Computed values

r²SCANh gives Sr2HfTiO6 (space group I4/m) an energy of formation of -3.6 eV per atom.

r²SCAN predicts that CuSbF5 (space group P21, No. 4) has a volume of 16 Å³ per atom.

r²SCAN predicts that BaSrMo2O6 (space group P4/mmm) (no spin) has a volume of 13 Å³ per atom.

Measurements on BaFe2O4 (Cmc21) find a volume of 15.40 Å³/atom (diffraction). r²SCAN+U predicts that barium monoferrite (space group Ima2, No. 46) has a volume of 16 Å³ per atom.

HSEsol gives CsHfO2F (space group P4/mmm, No. 123) an energy of formation of -3.1 eV per atom.

r²SCAN gives TaVRe (space group I4mm, No. 107) a net moment of 0.0 μB per atom.

r²SCAN gives Y3CHSe2 (space group P63/mmc) a density of 5.55 g/cm³, an energy above competing phases of 5 meV/atom and a cohesive energy of 5.42 eV/atom.

HSE gives SrCaGe (space group Pnma) a calculated band gap of 0.9 eV.